First-principles data

Calculations on perovskite CdSnO3 with DFT (PBEsol) yield a volume of 12.2 Å³ per atom.
With MACE-MPA-0+D3(BJ) (machine-learned potential), we obtain for Ta4Ir5Bi5 (No. 82) a volume of 22.1 Å³ per atom.
With Stillinger-Weber (force field), we obtain for Cd4Hg2SeSTe4 (No. 21) (+1% biaxial strain parallel to (001)) a volume of 31.5 Å³ per atom.
Calculations on N2S3O (No. 9) with r2SCAN+D3(BJ) yield a volume of 18.0 Å³ per atom.
With MACE-MPA-0 (machine-learned potential), we obtain for MnZnCr3AlSe8 (No. 160) a volume of 21.5 Å³ per atom.
With AM05, we obtain for CsZn2I5 (No. 5) a volume of 45.1 Å³ per atom.
Calculations on Ru2Al3 (No. 139) (under uniaxial strain of -1.5% in the [100] direction) with DFT (PBEsol) yield a volume of 13.4 Å³ per atom.
Calculations on mawsonite Cu6Fe2SnS8 with r2SCAN meta-GGA (remark: not the ground state) yield a volume of 18.0 Å³ per atom. As measured, it has a volume of 18.22 Å³/atom (diffraction).
With DFT (PBEsol), we obtain for Ni2MnSb (No. 221) (-2.4% biaxial strain parallel to (001)) a volume of 13.7 Å³ per atom. In the lab, unstrained Ni2MnSb (Fm-3m) shows a volume of 13.50 Å³/atom (diffraction).
With HSE03+SOC, we obtain for La3AuN3 (No. 123) (under uniaxial strain of +2.25% in the [100] direction) a volume of 18.5 Å³ per atom.
With SevenNet-0 (machine-learned potential), we obtain for Mn13Fe3 (No. 38) a volume of 10.7 Å³ per atom.
Calculations on AgZrBi2Te4 (No. 10) (pressurized to 2 GPa) with DFT (PBEsol) yield a volume of 27.4 Å³ per atom.
Calculations on ZrP2O6H2 (No. 164) with PET-OMat-S+D3(BJ) (machine-learned potential) yield a volume of 12.6 Å³ per atom. In experiments on it, the volume is 12.89 Å³/atom (diffraction).
With HSE06 hybrid DFT, we obtain for orthorhombic Cu2ZnSiSe4 a volume of 21.5 Å³ per atom.
Calculations on V3Mo5 (P4/mmm) with r2SCAN meta-GGA yield a volume of 14.7 Å³ per atom.
With PET-OMat-S+D3(BJ) (machine-learned potential), we obtain for GaSb3S3Te3 (No. 6) (under uniaxial strain of -1.5% in the [010] direction) a volume of 26.4 Å³ per atom.